Computed values

FeGa2Se4 (P-42m, tetragonal)
functional: LAK
remark: not the ground state
largest spin moment on one atom: 3.451 μB

Mg3Au2Ag (P4/mmm, tetragonal), at the lattice parameters of Mg3Ir2Ag
functional: PBEsol
resistivity from phonons at 300 K (in the basal plane): 3.755 μΩ cm
resistivity from phonons at 300 K (along c): 4.011 μΩ cm
electron-phonon coupling constant λ: 0.219
electrons' mean free path at 300 K: 26.40 nm

LiBGeO4 (I-4, tetragonal)
functional: RPA@r2SCAN
formation energy: -2.3 eV/atom

Zr2AgZn (P4/mmm, tetragonal)
functional: HSE06
formation energy: -0.1 eV/atom

Si2SO3 (C2, monoclinic)
functional: B1WC
calculated band gap: 6.1 eV

VZrTa2Ge2 (I4mm)
functional: HSE06
formation energy: -0.4 eV/atom

BaZn2MgSi2O8 (P-3, trigonal)
functional: CAM-B3LYP
lowest optical phonon at the zone centre (negative if imaginary): 113.2 cm⁻¹

Ga2Al2N3P (P3m1, trigonal), +1.6% equibiaxial strain in (0001)
functional: rev-vdW-DF2
volume: 13 Å³/atom

HgMg3STe3 (Amm2, orthorhombic)
functional: PBEsol
hole mass (harmonic mean over directions): 0.289 m_e

Mg5TeSe4 (Immm, orthorhombic)
functional: PBEsol
bulk modulus: 61 GPa

Sc3YO (Pm-3m, cubic), external pressure of 0.5 GPa
functional: HSE12s
volume: 20 Å³/atom

CaAg2Sn (P4/mmm, tetragonal)
functional: HSE06
remark: without LO-TO splitting
highest zone-center phonon frequency: 200 cm-1

half-Heusler YNiBi (F-43m), at 4 GPa
functional: PBEsol
remark: doubtful: the gap is so narrow that the bands may be inverted
mean electron effective mass: 0.69 m_e

MnInSn (I4mm)
functional: HSE06
volume: 23 Å³/atom

LiSr4B3N6 (Im-3m)
functional: PBEsol
volume: 14 Å³/atom
lab value: volume = 14.80 Å³/atom (diffraction)

LiYSeTe (P3m1)
functional: PBEsol
lowest optical phonon at the zone centre (negative if imaginary): 88.17 cm⁻¹
mean electronic relative permittivity: 6.699
mean lattice thermal conductivity at 300 K: 6.544 W/(m K)
lattice thermal conductivity across the c axis at 300 K: 8.233 W/(m K)
lattice thermal conductivity along the c axis at 300 K: 3.165 W/(m K)
mean lattice thermal conductivity at 300 K with a single isotope of each element: 6.654 W/(m K)